orthorhombic Pb2GeTe3 (Immm, orthorhombic), lattice parameters set to Sn2GeTe3 values by HSE06 -> calculated band gap 0.8 eV
hexagonal AlPd2Zr (P6_3/mmc, hexagonal) by HSE06 -> calculated band gap 0.0 eV; vs experiment: AlPd2Zr (Heusler, Fm-3m): band gap 0 eV (a metal, no gap)
monoclinic Mo2SnS4Te2 (Cm, monoclinic) by HSE06 (remark: doubtful) -> calculated band gap 0.5 eV
tetragonal In2FeS4 (I-4, tetragonal), under biaxial strain of -1.5% in the (110) plane, other dimensions fixed by HSE06 -> calculated band gap 2.6 eV; vs experiment: unstrained In2FeS4 (alloy, Fd-3m): band gap 1.46 eV (20 K, optical transmission)
orthorhombic Si2C3 (Imma, orthorhombic), (010) in-plane biaxial strain of +0.8% by r2SCAN+D3(BJ) -> calculated band gap 0.0 eV
monoclinic AlIn2PAs2 (Pm, monoclinic), under uniaxial strain of +2% in the [001] direction by HSE06 -> calculated band gap 0.9 eV
orthorhombic Bi2In3AgAu3 (C222_1, orthorhombic), lattice parameters set to Au3AgIn3Sb2 values by r2SCAN -> calculated band gap 0.0 eV
C4H12Si (Pnma) by LDA -> calculated band gap 5.4 eV
triclinic C12H12N2Po2 (P-1, triclinic) by DSH -> calculated band gap 2.5 eV
Lu4AsTe3 (Cmmm), at 1.5 GPa by MS-B86bl -> calculated band gap 0.0 eV
orthorhombic Ag2GeTe3 (Cmc2_1, orthorhombic), under biaxial strain of -4.5% in the (100) plane, other dimensions fixed by SCAN0 -> calculated band gap 1.6 eV; vs experiment: unstrained Ag2GeTe3 (phase not stated): band gap 0.25 eV (thermal gap, transport)
hexagonal In3Pd2Y3 (P-62m, hexagonal) by HSEsol -> calculated band gap 0.0 eV
Sn3Pb3Se5Te (P4mm) by HSE06 (remark: doubtful: the cells may differ in a second way, such as a distortion that only some of them made, so their differences needn't come from the stated change) -> calculated band gap 0.6 eV
tetragonal GaAsS4 (I-4, tetragonal) by SCAN+rVV10 -> calculated band gap 1.9 eV
trigonal SnPb5Se6 (P-3m1, trigonal), under uniaxial strain of +1% in the [0001] direction by optB86b-vdW (remark: doubtful: the gap is so narrow that the bands may be crossed or inverted) -> calculated band gap 0.1 eV
CsKGe2Sb2 (P3m1), on the lattice of CsKGe2As2 by HSE06 -> calculated band gap 0.9 eV
trigonal TaHfYO6 (P-31c, trigonal) by r2SCAN -> calculated band gap 4.7 eV
B19 PtMo by HSE06 -> calculated band gap 0.0 eV
CdI2-type NiO2, under uniaxial strain of +1.5% in the [0001] direction by HSE06+D3 -> calculated band gap 2.7 eV
tetragonal MgBa2F6 (I4/mmm, tetragonal) by TASK -> calculated band gap 9.3 eV
SnMo2Se4Te2 (Cm) by HISS -> calculated band gap 0.0 eV
monoclinic Lu3Ca3As2PS3 (Cm, monoclinic) by r2SCAN+D3(BJ) -> calculated band gap 0.6 eV
tetragonal TlPd2Pt (P4/mmm, tetragonal) by PBEsol -> calculated band gap 0.0 eV
monoclinic AlScY2O6 (C2/m, monoclinic) by CAM-B3LYP -> calculated band gap 9.1 eV
tetragonal Li2AgNaRb4Te4 (I-42m, tetragonal) by PBEsol -> calculated band gap 1.7 eV
rhombohedral ZnHg2PbTe4 (R3m, rhombohedral) by r2SCAN -> calculated band gap 0.0 eV
trigonal AlSiO3 (P-31m, trigonal), under uniaxial strain of -1% in the [1-100] direction by HSE06 -> calculated band gap 6.8 eV
rhombohedral Al2Ga3P4Sb (R3m, rhombohedral), under biaxial strain of -2.25% in the (11-20) plane, other dimensions fixed by HSE06 -> calculated band gap 0.3 eV
monoclinic SrBaNa2B2O6 (C2/m, monoclinic), C2/m configuration, 60% heteroatomic pairs by HSE06 -> calculated band gap 5.5 eV
cubic Fe13Ge3 (Pm-3m, cubic), under uniaxial strain of -1.5% in the [110] direction by HSE06 -> calculated band gap 0.0 eV
tetragonal TiGeO4 (I-4, tetragonal) by GW (G₀W₀@HSE06) -> calculated band gap 7.8 eV
triclinic C18H12F4 (P-1, triclinic) by r2SCAN+rVV10 -> calculated band gap 1.5 eV